1. Cr₂SnO₄ in R3̄m, no. 166: r2SCAN+U magnetic moment per atom 0.00 μ_B/atom
2. ZnNi₂O₃ in P3̄m1, no. 164: DFT-r2SCAN magnetic moment per atom 0.00 μ_B/atom
3. TiNbCu in P4/nmm, no. 129: DFT-r2SCAN magnetic moment per atom 0.00 μ_B/atom
4. BaHgTe₂ in I4̄2d, no. 122: r2SCAN+rVV10 magnetic moment per atom 0.00 μ_B/atom
5. Mg₂Ga₄Sn in I4/mmm, no. 139: DFT-r2SCAN magnetic moment per atom 0.00 μ_B/atom
6. AgPb2Zn2GaW2O12 in Pm: r2SCAN+U magnetic moment per atom 0.00 μ_B/atom
7. BaRe₄Si₄ in I4/m, no. 87: DFT-r2SCAN magnetic moment per atom 0.00 μ_B/atom
8. Li4Au2InSn in I-42d: DFT-r2SCAN magnetic moment per atom 0.00 μ_B/atom
9. half-Heusler MgPtSb: DFT-r2SCAN magnetic moment per atom 0.00 μ_B/atom
10. Ni₄Nb₂O₉ in Pnna, no. 52: r2SCAN+U magnetic moment per atom 0.00 μ_B/atom
11. Ti₃O₄ in Pnma, no. 62: DFT-r2SCAN magnetic moment per atom 0.00 μ_B/atom
12. BeSnTe₂ in P3m1, no. 156: r2SCAN+rVV10 magnetic moment per atom 0.00 μ_B/atom
13. Mg₃Ga₃N₅ in R3m, no. 160: DFT-HSE06 magnetic moment per atom 0.00 μ_B/atom
14. Si(CN2)2 in P-4n2: rev-vdW-DF2 magnetic moment per atom 0.00 μ_B/atom
15. MnPtSi in F-43m: DFT-r2SCAN magnetic moment per atom 1.16 μ_B/atom; vs measured: MnPtSi (Pnma): saturation moment per atom 0.9667 μB (powder, in a saturating field, 1.8 K, SQUID magnetometry)
16. antimony tetroxide in P4₂/mnm, no. 136: DFT-r2SCAN magnetic moment per atom 0.00 μ_B/atom
17. Sc2CO in R-3m: r2SCAN+rVV10 magnetic moment per atom 0.00 μ_B/atom
18. Cs₂MnO₃ in Cmce, no. 64: r2SCAN+U (remark: the magnetic order is undecided) magnetic moment per atom 0.50 μ_B/atom
19. Ti₂TaSb in P4₂/mmc, no. 131: DFT-r2SCAN (remark: the magnetic order is undecided) magnetic moment per atom 0.41 μ_B/atom
20. DyTiO₂N in Pna2₁, no. 33: MS2 (remark: 4f moments left out) magnetic moment per atom 0.00 μ_B/atom
21. CsPbBi in C222₁, no. 20: r2SCANh magnetic moment per atom 0.00 μ_B/atom
22. BeAl2TiO6 in Pnma: r2SCAN+U magnetic moment per atom 0.00 μ_B/atom
23. kesterite copper zinc germanium sulfide in I4̄, no. 82: DFT-HSE06 magnetic moment per atom 0.00 μ_B/atom
24. Pb₃HfO₈ in C2/m, no. 12: DFT-HSE06 magnetic moment per atom 0.00 μ_B/atom
25. Pd₈Te in I4/mmm, no. 139: DFT-r2SCAN magnetic moment per atom 0.00 μ_B/atom
26. HgCdGa in I4mm, no. 107: r2SCAN+rVV10 magnetic moment per atom 0.00 μ_B/atom
27. K₇GeO₄(PO₄) in P2₁, no. 4: DFT-HSE06 magnetic moment per atom 0.00 μ_B/atom
28. baddeleyite-type titanium dioxide in P2₁/c, no. 14: HSE06+D3 magnetic moment per atom 0.00 μ_B/atom
29. KAg in Pm3̄m, no. 221: DFT-r2SCAN magnetic moment per atom 0.00 μ_B/atom
30. SrBe₂B in Cmmm, no. 65: r2SCAN+rVV10 magnetic moment per atom 0.00 μ_B/atom
31. HgCdS₂ in P4̄m2, no. 115: r2SCAN+rVV10 magnetic moment per atom 0.00 μ_B/atom
32. AgNpO₄ in P2₁/c, no. 14: DFT-r2SCAN magnetic moment per atom 0.00 μ_B/atom